DFT results

Formula & Space group & System & Method & Remark & Result & experiment \\
\hline
CuZr & Cm & - & r2SCAN & - & d_min(Zr–first shell) 2.664 Å; longest Zr bond length in the first coordination shell 3.339 Å & - \\
SnGe₄Si & Imm2, #44 & (001) plane strained biaxially by +1% & PBEsol & doubtful & strain energy Es 1.533 meV/atom & - \\
lithium bismuthide & P6₃/mmc, #194 & - & GW (G₀W₀@PBEsol) & - & calculated electronic band gap 0.91 eV & Li3Bi (Fm-3m): band gap = 0.7 eV (thermal gap) \\
PVSe4 & P-6m2 & - & PW91 & - & N(E) within ~0.2 eV of EF 0.316 states/eV per atom; spin polarisation of the electronic states near the Fermi level -12.37 %; maximum local spin moment 0.851 Bohr magnetons & - \\
Cs2PdI6 & Fm-3m & +2% uniaxial strain along [110] & r²SCAN+D3(BJ) & - & volume 41.0 Å^3/atom & - \\
InAl₃As₄ & P-4m2, #115 & - & LDA & - & calculated electronic band gap 1.29 eV & - \\
Hf₃Zr₂N₅ & Immm, #71 & - & r2SCAN & doubtful: it includes the strain energy of another functional's geometry & enthalpy of formation -1.99 eV atom⁻¹ & - \\
Ba₃ZrRuSnO₉ & Amm2, #38 & - & SevenNet-l3i5 (machine-learned potential) & without LO-TO splitting & highest-frequency Γ mode without LO–TO splitting 720 1/cm & - \\
Ir₃PdGeSi₃ & Pm, #6 & - & revPBE & - & calculated electronic band gap 0.00 eV & - \\
zirconium titanate & P2₁/m, #11 & under 6 GPa & r2SCAN & doubtful: the cell's symmetry or starting geometry may have kept it from a lower structure & volume 10.6 Å^3/atom & - \\
Ta₂W₃CN₄ & I4/mmm, #139 & cell parameters taken from Ta₂Nb₃CN₄ & PBEsol & - & calculated electronic band gap 0.00 eV & - \\
SrAl₂HfO₆ & P4/mmm, #123 & - & r2SCAN & - & lattice constant a 3.679 Å; cell parameter along the c axis 7.359 Å; calculated density 6.938 g/cm³; mean nearest-neighbour distance 1.974 Å & - \\
Ti₂CN & R-3m, #166 & -0.8% axial strain in the [0001] direction & PBEsol & - & lattice constant a 3.012 Å; cell parameter along the c axis 29.23 Å; calculated density 5.283 g/cm³; mean nearest-neighbour distance 2.111 Å; d_min(Ti–first shell) 2.105 Å; longest Ti bond length in the first coordination shell 2.141 Å & - \\
Mo₇CrN₈ & P3m1, #156 & - & rSCAN & - & volume 9.8 Å^3/atom & - \\
CdSnO3 & R32 & +1.5% biaxial strain in the (0001) plane & r2SCAN & doubtful & reciprocal of the direction-averaged inverse hole effective mass 1.869 m₀ & - \\
SnO2 & I41/amd & on the lattice of TiO2 & LDA & - & mean nearest-neighbour distance 1.906 Å; mean distance d_avg of the 6 nearest atoms from the Sn site 1.940 Å & - \\
Si₂GeO₆ & C222, #21 & (010) plane strained biaxially by +2% & PBEsol & - & CBM effective mass 0.54 m₀ & - \\
Al₂NP & R3m, #160 & (0001) plane strained biaxially by -1% & PET-OMat-S+D3(BJ) (machine-learned potential) & without LO-TO splitting & highest-frequency Γ mode without LO–TO splitting 656 1/cm & - \\
MoSSe & P-6m2, #187 & -2.4% (0001) biaxial strain, out-of-plane dimension fixed & HSE06@PBE & - & calculated direct gap Eg,dir 1.833 eV & - \\
HfSi₃O₈ & C2/m, #12 & - & PBEsol & - & calculated direct gap Eg,dir 3.388 eV & - \\
CsRbSnF₆ & P3m1, #156 & (10-10) plane strained biaxially by -1% & PBEsol & doubtful & reciprocal of the direction-averaged inverse hole effective mass 8.551 m₀ & - \\
TaNbAs₂ & Imm2, #44 & (001) plane strained biaxially by -0.5% & PBEsol & without LO-TO splitting & highest-frequency Γ mode without LO–TO splitting 278 1/cm & - \\
rutile GeO2 & P42/mnm & - & HSE06 & - & calculated electronic band gap 3.74 eV & band gap = 4.6 eV (rutile, single crystal, spectroscopic ellipsometry) \\
K5AuCS & R3m & - & PBE+D3(BJ) & doubtful: it includes the strain energy of another functional's geometry & enthalpy of formation 0.00 eV atom⁻¹ & - \\